Simulation summary

At the DFT-PBE level, GeS2 in P42/mnm shows a volume of 20.8 A^3/atom. When GeS2 (I-42d) is measured, the volume is 22.88 Å³/atom (diffraction). According to Stillinger-Weber (force field), Cd2ZnSeTe2 in P3m1 (+1.5% biaxial strain in the (0001) plane) has a volume of 30.5 A^3/atom.